Simulation summary

Nb3Rh [Pm-3n], W substituting for Nb, 16.7% W / r²SCAN / a: 5.116 Å / avg. dopant–NN distance (14 neighbors): 2.970 Å / change in cell volume per atom: -1.841 %
Ca2ScPd4Ge3 [P-4m2] / r²SCAN / a: 4.200 Å / c: 10.93 Å
Ga4BP5 [I-4m2], Sb substituting for P (site 2 of 3), 1 in 25 / r²SCAN / a: 3.725 Å / c: 26.90 Å / avg. dopant–NN distance (4 neighbors): 2.449 Å / change in cell volume per atom: 1.478 %
GeSi7 [Cm], Mg at the Si position (site 3 of 7), 14.3% Mg substitution / r²SCAN / a: 13.65 Å / b-axis lattice constant: 3.836 Å / c: 6.756 Å / avg. dopant–NN distance (4 neighbors): 2.662 Å / change in cell volume per atom: 7.447 %
In4NAs3 [P2_1], Fe at the In position (site 2 of 4), 1-in-16 replacement / r²SCAN / a: 7.146 Å / b-axis lattice constant: 7.035 Å / c: 7.142 Å / avg. dopant–NN distance (2 neighbors): 2.029 Å / change in cell volume per atom: -1.266 %
Bi3SbSeTe5 [Cm] / r2SCAN+D3(BJ) / a: 7.488 Å / b-axis lattice constant: 4.323 Å / c: 20.74 Å
gadolinium antimonide Gd4Sb3 [I-43d], Sn at the Sb position, 1-in-12 replacement / GGA-PBEsol / a: 9.187 Å / avg. dopant–NN distance (8 neighbors): 3.179 Å / change in cell volume per atom: 0.209 %
ZnIn2S2Se2 [P1] / r²SCAN / a: 5.600 Å / b-axis lattice constant: 5.647 Å / c: 6.927 Å
Sc4SnSbTe2 [P2/m], Br at the Te position (site 1 of 2), 12.5% Br substitution / r²SCAN / a: 7.202 Å / b-axis lattice constant: 4.157 Å / c: 7.244 Å / avg. dopant–NN distance (6 neighbors): 3.062 Å / change in cell volume per atom: -0.231 %
delafossite CuGaO2, Mn at the Cu position, 25% Mn substitution / r²SCAN / a: 2.966 Å / c: 17.37 Å / avg. dopant–NN distance (2 neighbors): 1.897 Å / change in cell volume per atom: 1.267 %
L12 NbRu3 [Pm-3m], Sc at the Ru position, 1-in-24 replacement / r²SCAN / a: 3.891 Å / avg. dopant–NN distance (12 neighbors): 2.839 Å / change in cell volume per atom: 1.531 %
SnGeSe3 [P-31m], Bi substituting for Sn, 1 in 6 / r2SCAN+rVV10 / a: 6.707 Å / c: 6.827 Å / avg. dopant–NN distance (6 neighbors): 2.965 Å / change in cell volume per atom: 2.167 %
Ga6Al2Se5S3 [P3m1] / r2SCAN+D3(BJ) / a: 3.686 Å / c: 31.88 Å
lanthanum gold silver germanide LaAuAgGe2 [I-4m2] / r²SCAN / a: 4.398 Å / c: 10.79 Å / density: 9.378 g/cm^3 / average nearest-neighbor distance ⟨d_NN⟩: 2.709 Å / closest atom–atom distance: 2.458 Å
magnesium rhodium aluminum boride Mg2Rh5AlB2 [P4/mbm], Ni at the Rh position (4-fold site), 10% Ni substitution / r²SCAN / a: 9.248 Å / c: 2.911 Å / avg. dopant–NN distance (4 neighbors): 2.115 Å / change in cell volume per atom: -1.497 %
indium gallium zinc oxide InGaZnO4 [R3m], Sc at the Zn position, 1-in-4 replacement / r²SCAN / a: 3.338 Å / c: 25.98 Å / avg. dopant–NN distance (4 neighbors): 2.011 Å / change in cell volume per atom: 2.530 %
copper zinc bromide Cu2ZnBr4 [P-42m], Cd at the Cu position, 1-in-8 replacement / r²SCAN / a: 5.756 Å / c: 5.583 Å / avg. dopant–NN distance (4 neighbors): 2.869 Å / change in cell volume per atom: 4.916 %
Y2Rh4AlGe3 [P-4m2] / r²SCAN / a: 4.120 Å / c: 10.30 Å
cadmium zinc telluride CdZn2Te3 [Cm], Li at the Zn position, 1-in-10 replacement / r²SCAN / a: 7.642 Å / b-axis lattice constant: 13.30 Å / c: 4.402 Å / avg. dopant–NN distance (4 neighbors): 2.699 Å / change in cell volume per atom: -0.005 %
zirconium niobium molybdenum sulfide ZrNb2MoS8 [P3m1], Ta at the Nb position (site 1 of 2), 1-in-6 replacement / rVV10 / a: 3.391 Å / c: 24.62 Å / avg. dopant–NN distance (6 neighbors): 2.500 Å / change in cell volume per atom: -0.050 %
pyrite PtN2 / r²SCAN / a: 4.820 Å; vs experiment: a = 4.804 Å (synchrotron X-ray diffraction)
MgCd2HgSe4 [I-42m], Ag substituting for Mg, 1 in 4 / r²SCAN / a: 6.055 Å / c: 12.36 Å / avg. dopant–NN distance (4 neighbors): 2.607 Å / change in cell volume per atom: -0.027 %
Fe7Co5Pd2 [P4/mmm], Ir substituting for Co (13-fold site), 10% Ir / GGA-PBEsol / a: 2.738 Å / c: 22.08 Å / avg. dopant–NN distance (13 neighbors): 2.627 Å / change in cell volume per atom: 1.506 %
MgNi2In4 [R-3m], Zn substituting for Ni, 1 in 8 / r²SCAN / a: 4.345 Å / c: 27.00 Å / avg. dopant–NN distance (8 neighbors): 2.774 Å / change in cell volume per atom: 1.578 %
intermetallic AgIn [P6/mmm], Au at the Ag position, 1-in-18 replacement / r²SCAN / a: 5.764 Å / c: 4.768 Å / avg. dopant–NN distance (10 neighbors): 2.896 Å / change in cell volume per atom: -0.010 %
Cr2GaC MAX phase [P6_3/mmc], Fe at the Ga position, 1-in-8 replacement / GGA-PBEsol / a: 2.816 Å / c: 12.44 Å / avg. dopant–NN distance (12 neighbors): 2.712 Å / change in cell volume per atom: -0.572 %
intermetallic CaCuIn [P-62m] / r²SCAN / a: 7.413 Å / c: 4.159 Å / density: 5.498 g/cm^3 / average nearest-neighbor distance ⟨d_NN⟩: 2.879 Å / closest atom–atom distance: 2.782 Å
Sr2ZnPBi [P-1], Sb substituting for Bi, 1 in 6 / r²SCAN / a: 4.488 Å / b-axis lattice constant: 7.639 Å / c: 9.445 Å / avg. dopant–NN distance (2 neighbors): 2.662 Å / change in cell volume per atom: -0.525 %
intermetallic Pt2NiZn [P4/mmm] / GGA-PBEsol / a: 3.890 Å / c: 3.525 Å
IrGe4 [P3121], Re substituting for Ge (site 2 of 3), 1 in 24 / r²SCAN / a: 6.169 Å / c: 7.898 Å / avg. dopant–NN distance (4 neighbors): 2.551 Å / change in cell volume per atom: -0.872 %
thallium tin chloride TlSnCl3 [R3c] / GGA-PBEsol / a: 7.899 Å / c: 17.41 Å
intermetallic La3In5 [Cmcm], Ga at the In position (site 2 of 3), 5% Ga substitution / r²SCAN / a: 10.42 Å / b-axis lattice constant: 8.460 Å / c: 10.66 Å / avg. dopant–NN distance (10 neighbors): 3.286 Å / change in cell volume per atom: -0.868 %